First-principles data

Task: estimate the LAK result for InAlP2 (P-4m2, no. 115).
Answer: calculated widest gap near the Fermi level 2.317 eV and calculated gap between filled and empty levels 2.317 eV
In experiments on In0.5Al0.5P (zincblende random alloy, F-43m), the smallest direct gap is 2.6 eV (film, low-temperature optical absorption).